According to DFT-HSE06, Zr4PdLi in P4/mmm, tetragonal (remark: without LO-TO splitting) has a highest phonon wavenumber at q = 0 (without LO–TO splitting) of 371 cm^-1. At the DFT-PBEsol level, MnVCo6Si4 in C2/m, monoclinic (remark: without LO-TO splitting) shows a highest phonon wavenumber at q = 0 (without LO–TO splitting) of 373 cm^-1. According to PET-OMAD-S (machine-learned potential), Ga3Al2N3P2 in R3m (remark: without LO-TO splitting) has a highest phonon wavenumber at q = 0 (without LO–TO splitting) of 706 cm^-1. At the PET-MAD-S 1.6 (machine-learned potential) level, Na2NiZnO4 in P2/m (+2.4% uniaxial strain along [100]) (remark: without LO-TO splitting) shows a highest phonon wavenumber at q = 0 (without LO–TO splitting) of 571 cm^-1. According to DFT-HSE06, Sn2CSi in P-6m2, hexagonal (remark: without LO-TO splitting) has a highest phonon wavenumber at q = 0 (without LO–TO splitting) of 584 cm^-1. At the DFT-PBEsol level, NbMo in Cmmm, orthorhombic (remark: without LO-TO splitting) shows a highest phonon wavenumber at q = 0 (without LO–TO splitting) of 253 cm^-1. According to PET-MAD-S 1.6 (machine-learned potential), YNbGa in P4/nmm (remark: without LO-TO splitting) has a highest phonon wavenumber at q = 0 (without LO–TO splitting) of 205 cm^-1. According to DFT-r2SCAN, rock-salt MgSe ([110]–[001] shear strain: +5.4%) (remark: without LO-TO splitting) has a highest phonon wavenumber at q = 0 (without LO–TO splitting) of 183 cm^-1. At the DFT-PBEsol level, In3BN4 in P-43m (remark: without LO-TO splitting) shows a highest phonon wavenumber at q = 0 (without LO–TO splitting) of 685 cm^-1. In experiments on unstrained GaSe (hexagonal layered (beta), P63/mmc), the highest zone-centre phonon is 306.4 cm⁻¹ (single crystal, Raman scattering). At the rVV10 level, β-GaSe (+1.5% [1-100] uniaxial strain, lateral dimensions fixed) (remark: without LO-TO splitting) shows a highest phonon wavenumber at q = 0 (without LO–TO splitting) of 285 cm^-1. According to DFT-PBEsol, RbSiH2 in C2, monoclinic (remark: without LO-TO splitting) has a highest phonon wavenumber at q = 0 (without LO–TO splitting) of 1877 cm^-1. At the EAM (force field) level, PdAu5 in Cmmm (remark: without LO-TO splitting) shows a highest phonon wavenumber at q = 0 (without LO–TO splitting) of 140 cm^-1. At the PET-OMat-S (machine-learned potential) level, AlB4P4Sb in I-4, tetragonal (remark: without LO-TO splitting) shows a highest phonon wavenumber at q = 0 (without LO–TO splitting) of 713 cm^-1. At the rVV10 level, AgHSe in Aem2, orthorhombic (+3% (100) biaxial strain, out-of-plane dimension fixed) (remark: without LO-TO splitting) shows a highest phonon wavenumber at q = 0 (without LO–TO splitting) of 2223 cm^-1. At the r²SCAN+rVV10 level, ordered NiTe0.25S0.75 in Pm, monoclinic (in the unit cell of Be4TeS3) (remark: without LO-TO splitting) shows a highest phonon wavenumber at q = 0 (without LO–TO splitting) of 362 cm^-1. At the DFT-PBEsol level, Sr2Ni2Si5Ge in Amm2 (at 2 GPa) (remark: without LO-TO splitting) shows a highest phonon wavenumber at q = 0 (without LO–TO splitting) of 371 cm^-1. At the DFT-PBEsol level, ZrTi2O6 in Cm (at 2.5 GPa) (remark: without LO-TO splitting) shows a highest phonon wavenumber at q = 0 (without LO–TO splitting) of 802 cm^-1. According to DFT-PBEsol, SrZnSi in P63/mmc, hexagonal (remark: without LO-TO splitting) has a highest phonon wavenumber at q = 0 (without LO–TO splitting) of 294 cm^-1. According to DFT-r2SCAN, GaAl2BN4 in I-42m, tetragonal (remark: without LO-TO splitting) has a highest phonon wavenumber at q = 0 (without LO–TO splitting) of 808 cm^-1. At the HSE06+D3(BJ) level, AuRhF4 in Cmmm, orthorhombic (remark: without LO-TO splitting) shows a highest phonon wavenumber at q = 0 (without LO–TO splitting) of 545 cm^-1. According to DFT-r2SCAN, ScZrRuPt in F-43m, cubic (remark: without LO-TO splitting) has a highest phonon wavenumber at q = 0 (without LO–TO splitting) of 244 cm^-1. At the DFT-PBEsol level, CuZnAs in P63mc, hexagonal (biaxial ε∥ = +0.8%, (11-20) plane) (remark: without LO-TO splitting) shows a highest phonon wavenumber at q = 0 (without LO–TO splitting) of 232 cm^-1. At the PET-OMat-S (machine-learned potential) level, Ta3Cr in P4/mmm, tetragonal (biaxial ε∥ = -1%, (100) plane) (remark: without LO-TO splitting) shows a highest phonon wavenumber at q = 0 (without LO–TO splitting) of 250 cm^-1. At the DFT-PBEsol level, Mo2GaC in R3m, rhombohedral (remark: without LO-TO splitting) shows a highest phonon wavenumber at q = 0 (without LO–TO splitting) of 664 cm^-1. According to DFT-PBEsol, La2PdIrIn4 in Amm2, orthorhombic (remark: without LO-TO splitting) has a highest phonon wavenumber at q = 0 (without LO–TO splitting) of 156 cm^-1. According to r²SCAN+rVV10, Ga3BiSe4Te2 in Cm, monoclinic (remark: without LO-TO splitting) has a highest phonon wavenumber at q = 0 (without LO–TO splitting) of 289 cm^-1. At the rVV10 level, V2Te in P4/nmm, tetragonal (remark: without LO-TO splitting) shows a highest phonon wavenumber at q = 0 (without LO–TO splitting) of 298 cm^-1. At the DFT-HSE06 level, KNa2POS3 in Cm, monoclinic (remark: without LO-TO splitting) shows a highest phonon wavenumber at q = 0 (without LO–TO splitting) of 1046 cm^-1. According to DFT-PBEsol, Li2BaCaAs2 in P-3m1, trigonal (remark: without LO-TO splitting) has a highest phonon wavenumber at q = 0 (without LO–TO splitting) of 396 cm^-1. According to HSE06+D3, AlSCl in P3m1, trigonal (remark: without LO-TO splitting) has a highest phonon wavenumber at q = 0 (without LO–TO splitting) of 590 cm^-1. At the DFT-PBEsol level, Sc2Mn2Ni3Rh in Fmmm, orthorhombic (remark: without LO-TO splitting) shows a highest phonon wavenumber at q = 0 (without LO–TO splitting) of 298 cm^-1. According to DFT (LDA), Nb2AgC in R-3m (remark: without LO-TO splitting) has a highest phonon wavenumber at q = 0 (without LO–TO splitting) of 689 cm^-1.